compound, space group, functional, atomic volume [A^3/atom], experiment
1T-TiSe2, P-3m1, DFT-LDA, 19.8, volume = 21.80 Å³/atom (diffraction)
ordered BaZr0.5Ti0.5O3, "Fm-3m, no. 225", PET-OMAD-S (machine-learned potential), 13.5, -
ZnMn2S4, "Fd-3m, no. 227", SevenNet-l3i5 (machine-learned potential), 16.8, -
Al5InP2As3Sb, P1, DFT (PBE), 24.4, -
tin(IV) fluoride, "I4/mmm, no. 139", DFT-LDA, 12.2, volume = 13.01 Å³/atom (diffraction)
L10 CoPt, "P4/mmm, no. 123", DFT (PBE), 13.5, volume = 13.34 Å³/atom (diffraction)
Zn6MoWN8, Pm, SevenNet-l3i5 (machine-learned potential), 12.6, -
TiNbAl6, "Cmmm, no. 65", PET-OMAD-S (machine-learned potential), 15.6, -
MnP-type nickel monosilicide, "Pnma, no. 62", r2SCAN meta-GGA, 11.9, volume = 12.10 Å³/atom (diffraction)
FeCo8Se4S4, "I4/mmm, no. 139", PET-OMat-S (machine-learned potential), 15.1, -
Al4As3P, P-43m, GFN1-xTB (tight binding), 21.5, -
PdNiSi2, "Pmn2_1, no. 31", MACE-MPA-0 (machine-learned potential), 13.5, -
YSc4N5, "I4/mmm, no. 139", DFT (PBEsol), 11.8, -
spinel CdAl2S4, Fd-3m, PET-MAD-S 1.6 (machine-learned potential), 19.5, CdAl2S4 (I-4): volume = 22.82 Å³/atom (diffraction)
gallium antimonide, "P4/mmm, no. 123", PET-MAD-S 1.6 (machine-learned potential), 24.0, -
alpha-germanium telluride, -, r2SCAN meta-GGA, 27.6, GeTe (Fm-3m): volume = 27.16 Å³/atom (diffraction)
alpha-nickel(II) sulfide, "P6_3/mmc, no. 194", SevenNet-0 (machine-learned potential), 13.3, "volume = 13.71 Å³/atom (300 K, diffraction)"
gold, "R-3m, no. 166", MACE-MPA-0 (machine-learned potential), 18.2, Au (Fm-3m): volume = 16.96 Å³/atom (diffraction)
Sc2Ge2S5, "P-3m1, no. 164", rVV10, 21.4, -
fcc titanium, -, CHGNet 0.3.0 (machine-learned potential), 17.4, Ti (P63/mmc): volume = 17.66 Å³/atom (diffraction)
LaAl4, "I4/mmm, no. 139", PET-MAD-S 1.6 (machine-learned potential), 21.0, -
CoPdNiSi6, Imm2, MACE-MPA-0 (machine-learned potential), 14.1, -
LaSO, "Cmce, no. 64", MACE-MPA-0 (machine-learned potential), 19.6, volume = 19.43 Å³/atom (diffraction)
Ti3CN2, Immm, DFT (PBE), 9.8, -
Th4O4Se3S, "I4mm, no. 107", SevenNet-0 (machine-learned potential), 19.0, -
VMoCo2Si2, "P-4m2, no. 115", PET-OMat-S (machine-learned potential), 13.7, -
FeCoB, Ima2, PET-OMat-S (machine-learned potential), 8.9, -
ordered W0.5Mo0.5N, "P3m1, no. 156", MACE-MPA-0 (machine-learned potential), 11.8, -
PtCoO2, R-3m, DFT (PBE), 10.5, -
ordered Zr0.2Ti0.8N, "C2/m, no. 12", PET-MAD-S 1.6 (machine-learned potential), 10.1, -
cobalt aluminide, "R-3m, no. 166", SevenNet-0 (machine-learned potential), 11.6, -
MgZn2Cd3O6, "Cm, no. 8", SevenNet-0 (machine-learned potential), 14.5, -